Computed values

[DFT (r2SCAN)] tetragonal lanthanum ruthenium silicide (LaRu2Si2) (#139): calculated band gap Eg = 0.00 eV [experiment: band gap = 0 eV (ThCr2Si2 type, a metal, no gap)]
[DFT (r2SCAN)] cubic potassium bromide (KBr) (#225), at the lattice parameters of RbBr: reciprocal of the direction-averaged inverse hole effective mass = 1.735 mₑ
[DFT-PBEsol] Cu3Au-type Pt3Sn, under 6 GPa: K0 = 263 GPa
[MS2] AuCuIn (F-43m): density of states N(E) averaged over approximately EF ± 0.2 eV = 0.399 states/eV per atom, average vF = 10.97 10⁵ m/s
[DFT (r2SCAN)] NiCuAl (P3m1): elastic stiffness coefficient c13 = 93.36 GPa, elastic stiffness coefficient c33 = 308.8 GPa, elastic stiffness coefficient c44 = 57.76 GPa, orientationally averaged unscreened plasma frequency = 6.022 eV, ħω_p,ab = 5.452 eV, unscreened plasma frequency along c = 7.025 eV
[DFT-PBEsol] Be (P63/mmc): average volume per atom = 7.8 A^3/atom [experiment: volume = 8.11 Å³/atom (diffraction)]
[DFT-PBEsol] rutile-type osmium(IV) oxide, +3% biaxial strain parallel to (001), zero out-of-plane strain: lowest zone-centre optic mode frequency (negative when imaginary) = 150.6 1/cm
[DFT-PBEsol] trigonal calcium magnesium arsenide (CaMg2As2) (#164), under 4 GPa: relative change in volume ΔV/V0 = -6.383 %
[PET-MAD-S 1.6 (machine-learned potential)] zinc(II) selenide (ZnSe), +2.4% biaxial strain parallel to (001), zero out-of-plane strain (remark: without LO-TO splitting): highest phonon wavenumber at q = 0 (without LO–TO splitting) = 193 1/cm [experiment: unstrained ZnSe (zinc blende, F-43m): highest zone-centre phonon = 205 cm⁻¹ (powder, 300 K, Raman scattering)]
[PET-MAD-S 1.6 (machine-learned potential)] iridium (Ir), under 10 GPa: average volume per atom = 13.8 A^3/atom [experiment: Ir (Fm-3m) at ambient pressure: volume = 14.15 Å³/atom (diffraction)]
[DFT (r2SCAN)] trigonal LaSi2Ge2 (#164): K0 = 72 GPa
[PBE+SOC] trigonal molybdenum tungsten carbide (MoWC2) (#164): density of states N(E) averaged over approximately EF ± 0.2 eV = 0.294 states/eV per atom, average vF = 3.337 10⁵ m/s
[GFN1-xTB (tight binding)] InB3N4 (P-43m): average volume per atom = 8.2 A^3/atom
[DFT-PBE] copper (Cu): average volume per atom = 12.1 A^3/atom [experiment: volume = 11.83 Å³/atom (diffraction)]
[DFT (LDA)] Ba2CuO2I (R-3m): average electron effective mass = 0.84 mₑ
[DFT (LDA)] ScNi (Pm-3m), at 4 GPa: density of states N(E) averaged over approximately EF ± 0.2 eV = 0.606 states/eV per atom, average vF = 6.371 10⁵ m/s
[DFT-PBE] trigonal TaV2CN2 (#156) (remark: doubtful: it includes the strain energy of another functional's geometry): E_form = -0.75 eV/atom
[DFT (r2SCAN)] tetragonal TiGeSb (#129): density of states N(E) averaged over approximately EF ± 0.2 eV = 0.411 states/eV per atom, orientationally averaged unscreened plasma frequency = 4.041 eV, ħω_p,ab = 4.676 eV, unscreened plasma frequency along c = 2.293 eV, orientationally averaged ρλ figure of merit = 17.00 10⁻¹⁶ Ω m², ρλ figure of merit for basal-plane transport = 12.78 10⁻¹⁶ Ω m²
[AM05] AuCu3-type LaPd3 (remark: without LO-TO splitting): highest phonon wavenumber at q = 0 (without LO–TO splitting) = 160 1/cm
[DFT (r2SCAN)] cubic W-V-Ru compound WV2Ru (#225): density of states N(E) averaged over approximately EF ± 0.2 eV = 0.425 states/eV per atom, average vF = 3.168 10⁵ m/s
[GW (G₀W₀@PBE)] trigonal gallium aluminum phosphide (Ga2AlP3) (#156): calculated band gap Eg = 2.17 eV
[PET-OMAD-S (machine-learned potential)] wolframite InTaO4 (P2/c) (remark: without LO-TO splitting): highest phonon wavenumber at q = 0 (without LO–TO splitting) = 796 1/cm [experiment: highest zone-centre phonon = 829 cm⁻¹ (powder, Raman scattering)]
[PET-OMAD-S (machine-learned potential)] B2 CaHg (remark: without LO-TO splitting): highest phonon wavenumber at q = 0 (without LO–TO splitting) = 130 1/cm
[DFT-PBEsol] pyrite iron disulphide: Hill shear modulus = 151.8 GPa, VRH-averaged elastic modulus E = 356.6 GPa, elastic stiffness coefficient c11 = 455.6 GPa, elastic stiffness coefficient c12 = 46.19 GPa, elastic stiffness coefficient c44 = 124.1 GPa [experiment: shear modulus = 132.5 GPa (pyrite, isotropic polycrystalline average), Young's modulus = 286.8 GPa (pyrite, 298 K, average value), C11 = 360.9 GPa (pyrite, single crystal, approximate, bending and torsion), C12 = 31 GPa (pyrite, single crystal, 298 K), C44 = 105.2 GPa (pyrite, single crystal, 298 K)]
[SCAN] rhombohedral NaNCO (#160), under 5 GPa: average volume per atom = 12.0 A^3/atom [experiment: NaNCO (R3m) at ambient pressure: volume = 13.93 Å³/atom (diffraction)]
[revPBE] HgS (P3121): density of states N(E) averaged over approximately EF ± 0.2 eV = 0.301 states/eV per atom
[DFT (r2SCAN)] LaPd2 (P6/mmm): mass per unit volume = 8.620 g/cm3, ⟨dNN⟩ = 2.818 angstrom, unit-cell parameter a = 4.518 angstrom, lattice parameter c = 3.833 angstrom, average nearest-neighbor distance at the 3-coordinate Pd site = 2.609 angstrom
[SevenNet-l3i5 (machine-learned potential)] tetragonal Ti3SiCN3 (#99): lowest zone-centre optic mode frequency (negative when imaginary) = -308.9 1/cm
[DFT-PBEsol] marcasite-type ruthenium diarsenide (#58), under biaxial strain of +1% in the (001) plane: first-shell Ru bond distance (max.) = 2.480 angstrom, (001) out-of-plane strain = -0.521 %
[DFT-PBEsol] cubic magnesium silver antimonide (MgAgSb) (#216): unit-cell parameter a = 6.471 angstrom, mass per unit volume = 6.224 g/cm3, ⟨dNN⟩ = 2.802 angstrom
[hybrid DFT (HSE06)] w-boron nitride (#186): calculated lowest direct bandgap = 9.969 eV [experiment: BN (hexagonal (h-BN), P63/mmc): smallest direct gap = 6.45 eV (film, doped, 300 K, photocurrent excitation spectroscopy)]
[DFT-PBEsol] rock-salt hafnium monocarbide: density of states N(E) averaged over approximately EF ± 0.2 eV = 0.145 states/eV per atom, orientationally averaged unscreened plasma frequency = 3.542 eV, orientationally averaged ρλ figure of merit = 27.30 10⁻¹⁶ Ω m²